Simulation summary

| Crystal | Space group | Case | experimental value | Functional | Remark | Result |
|---|---|---|---|---|---|---|
| Ti2CS | P63/mmc | - | - | LDA | - | average DOS within approximately ±0.2 eV of the Fermi level 0.244 states/eV per atom |
| Co₆FePt | Cmcm | - | - | PET-OMat-S (machine-learned potential) | - | volume per atom 11.7 A^3/atom |
| zircon-type O₄SiZr | - | -0.75% uniaxial deformation along [001] | unstrained O4SiZr (I41/amd): volume 10.86 Å³/atom (diffraction) | rigid-ion Morse (force field) | - | volume per atom 10.9 A^3/atom |
| MgP₂Te₆Ti | C2 | - | - | PBE+D3(BJ) | not the ground state | average distance from the Te site to its first coordination shell 2.521 Å |
| Al₃AsIn₅P₇ | Cm | (001)-plane biaxial strain: -1.5% | - | GLLB-SC | - | calculated direct gap Eg,dir 2.356 eV |
| PbSe | - | 2D sheet | - | PBEsol | - | calculated bandgap 1.11 eV |
| CGe₂Si | P3m1 | - | - | PBE | doubtful | average DOS within approximately ±0.2 eV of the Fermi level 0.139 states/eV per atom |
| Dy2EuGe4 | Cmcm | - | - | PBE+U | - | unit cell dimension a 4.170 Å; b 10.94 Å; c-axis lattice parameter 14.36 Å |